First-principles data

r2SCAN+D4 run on rhombohedral TeCl3F3 [R3m, no. 160] finished: magnetization M = 0.00 μB per atom
r²SCAN run on orthorhombic LuPO4 [Cmcm, no. 63] (remark: without LO-TO splitting) finished: highest phonon wavenumber at q = 0 (without LO–TO splitting) = 1187 cm-1; vs lab value: LuPO4 (I41/amd): highest zone-centre phonon = 1067 cm⁻¹ (295 K, micro-Raman)
optB86b-vdW run on orthorhombic PSBr [Ama2, no. 40] finished: magnetization M = 0.00 μB per atom
r²SCAN run on LiScCu2Al4 [I4/mmm] finished: formation energy per atom = -0.29 eV per atom
r²SCAN run on cristobalite-type BAsO4 finished: electron DOS mass = 0.66 m0, m*e along the lightest axis = 0.62 m0, electron effective mass in the heaviest direction = 0.71 m0, energy separation to the next conduction band at the CBM = 3.04 eV, density of states effective mass of holes mdh = 8.85 m0, mh* along the lightest direction = 2.53 m0
r²SCAN run on tetragonal Na3BaMgSn [P4/nmm, no. 129] finished: formation energy per atom = -0.28 eV per atom
r2SCAN+rVV10 run on Cs2Br3Cl3 [Pmc21] finished: magnetization M = 0.00 μB per atom
GGA-PBEsol run on orthorhombic PtCu4Zn2 [Immm, no. 71] finished: magnetization M = 0.00 μB per atom
r2SCAN, from the optical spectrum run on TiTeSe [P21/m] finished: intraband plasma frequency = 1.62 eV
HSE run on rhombohedral Li3BeTeCl3 [R3m, no. 160] finished: computed energy gap = 4.85 eV
DD-r2SCANH with spin-orbit coupling run on tetragonal PbSiO4 [I4_1/amd, no. 141] finished: computed energy gap = 2.64 eV
Boltzmann equation in r2SCAN+rVV10 run on hexagonal CaGaAlAs2 [P6_3mc, no. 186], temperature: 300, grain: 50 finished: average lattice thermal conductivity at 300 K from the Boltzmann transport equation with r2SCAN = 8.27 W/(m K), lattice thermal conductivity along the least conductive direction at 300 K (BTE, r2SCAN) = 5.17 W/(m K), max/min LTC anisotropy at 300 K (DFT-r2SCAN + BTE) = 1.90, mean fractional phonon linewidth at T = 300 K from r²SCAN Boltzmann transport calculations = 0.7 %, wave-like tunneling fraction of the lattice thermal conductivity at 300 K from the Boltzmann transport equation with r2SCAN = 1 %, phonon thermal conductivity of a polycrystal with 50 nm grains at 300 K from r²SCAN with van der Waals interactions = 4.4 W/(m K)